First-principles data

* WAs2O7 (space group P21/c), +0.8% biaxial strain in the (010) plane: HSE06@PBE calculated E_g^dir 4.237 eV
* Co3Pd (space group Pmm2): r²SCAN near-Fermi-level density of states (DOS, window half-width ≈ 0.2 eV) 0.661 states/eV per atom, average band velocity magnitude at E_F 3.662 10⁵ m/s, spin polarization around the Fermi energy -63.34 %, maximum atom-resolved spin moment 2.006 Bohr magnetons
* W2MoSi6 (space group C222), +1% (001) biaxial strain: PET-OMAD-S+D3(BJ) (machine-learned potential) (remark: without LO-TO splitting) highest phonon wavenumber at q = 0 (without LO–TO splitting) 432 cm⁻¹
* InGa3Al2Sb6 (space group P3m1): MACE-MPA-0 (machine-learned potential) bulk modulus 48 GPa
* TiNbO4 (space group Cmmm): GGA-PBEsol formation energy from the elements -2.91 eV per atom
* ScNbO4 (space group P2_1): MACE-MPA-0 (machine-learned potential) (remark: without LO-TO splitting) highest phonon wavenumber at q = 0 (without LO–TO splitting) 744 cm⁻¹
* NbAl2 (space group I4/mmm), at 6 GPa: PET-OMAD-S (machine-learned potential) lowest optical phonon frequency at Γ (imaginary shown as negative) 257.9 cm⁻¹
* Fe3Mn2Si3 (space group Ibam): GGA-PBE maximum atom-resolved spin moment 2.100 Bohr magnetons
* CoPd (space group R-3m), constrained to the CoCu lattice: GGA-PBE near-Fermi-level density of states (DOS, window half-width ≈ 0.2 eV) 0.892 states/eV per atom, average band velocity magnitude at E_F 4.245 10⁵ m/s, spin polarization around the Fermi energy -64.53 %, maximum atom-resolved spin moment 1.773 Bohr magnetons [expt.: unstrained CoPd (phase not stated): ordered moment 1.97 μB (for Co, neutron diffraction)]
* antiperovskite La3InN (space group Pm-3m), -1% (001) biaxial strain: r²SCAN density 6.776 g/cm^3, average nearest-neighbour interatomic distance 2.762 angstrom, minimum first-shell coordination distance d_min of In 3.597 angstrom, longest In bond length in the first coordination shell 3.625 angstrom, out-of-plane strain ε_⊥ for the (001) orientation 0.567 % [expt.: unstrained La3InN (cubic, Pm-3m): density 6.821 g/cm³ (calculated from X-ray lattice parameter)]
* rhombohedral LaOF (space group R-3m): GGA-PBEsol average volume per atom 15.5 Å³ per atom [expt.: volume 15.96 Å³/atom (diffraction)]
* Na2TaNbO6 (space group R3): GGA-PBEsol average volume per atom 11.9 Å³ per atom